Crystal; Symmetry; Method; Remark; Theoretical electronic band gap [eV]; lab value
cubic BaO3Zr; -; G0W0 with spin-orbit coupling; -; 5.12; band gap 4.8 eV (cubic perovskite, powder, UV-visible spectroscopy)
Cl3Gd2; C2/m, no. 12; HSE06; -; 1.14; band gap 0.85 eV (from slope of log resistivity vs 1/T, resistivity versus temperature)
Cu3O14V4Zn; P1, no. 1; r2SCAN+U; -; 1.95; -
Cd4BeTe5; I-4; r2SCAN+rVV10; -; 1.58; -
P3Re; Pnma, no. 62; HSE06; -; 0.55; -
β-AlCaF5; -; DD-RSH-CAM; -; 14.32; -
B2BaSe6; Cmce, no. 64; HSE06; -; 2.71; -
KLiTe; P4/nmm, no. 129; DD-RSH-CAM with spin-orbit coupling; -; 3.87; -
wolframite InNbO4; -; an optimally tuned hybrid with spin-orbit coupling; -; 5.26; -
ordered Sr0.25Ca0.75O; R-3m, no. 166; DD-r2SCANH with spin-orbit coupling; -; 6.40; -
AgInSSe; I2_12_12_1, no. 24; HSE06; -; 1.22; -
HfRbSe3Tl; P2_1/m, no. 11; G0W0 with spin-orbit coupling; -; 2.07; -
ordered GeTe0.5Se0.5; R-3m, no. 166; HSE06; -; 0.53; -
BaO3Si; R-3m, no. 166; HSE06; -; 5.32; -
AsCdSb; C2, no. 5; G0W0 with spin-orbit coupling; -; 0.56; -
NbSb; Cmcm, no. 63; r2SCAN; -; 0.00; -
ordered In0.875Al0.125As; F-43m, no. 216; DD-r2SCANH with spin-orbit coupling; -; 0.66; -
Cl2Zn; I-42d, no. 122; HSE06+D3; -; 5.57; -
AlCuHg2Se4; I-4, no. 82; r2SCANh; -; 0.75; -
Ba2HfO6Ti; P4/mmm, no. 123; HSE06; -; 3.86; BaHf0.5Ti0.5O3 (alloy, amorphous): optical gap 4.6 eV (film, direct allowed transition fit, spectroscopic ellipsometry)
ordered In0.5Al0.5N; I-42d, no. 122; r2SCAN; -; 1.81; In0.5Al0.5N (alloy, wurtzite, P63mc): optical gap 2.56 eV (film, sputtered on sapphire, degenerate n-type 10^20-10^21 cm-3, Burstein-Moss shifted)
AlSiCN; P3m1; DD-RSH-CAM; -; 4.97; -
AlB2BiO6; C2, no. 5; HSE06; -; 5.55; -
BBaF2GaO3; P6_3/m, no. 176; DD-r2SCANH with spin-orbit coupling; -; 9.41; -
Mg3In2S6; R3; evGW0; -; 3.61; -
LiNb2O5; Cc, no. 9; HSE06; -; 0.81; -
Pm2Se3; Pnma; HSE06; 4f levels left out; 0.93; -
ordered Mg0.2Zn0.8Te; I-4m2, no. 119; HSE06; -; 2.42; -
GaAlSb2; I-42d; r2SCAN; -; 1.09; -
La2O5Se2Zr2; I4/mmm, no. 139; r2SCAN; -; 2.25; -
Pt4Si3Sr2Zn; P-4m2, no. 115; r2SCAN; -; 0.00; -
LuAG (Al5Lu3O12); -; r2SCAN0; -; 7.75; band gap 7.0 eV (garnet)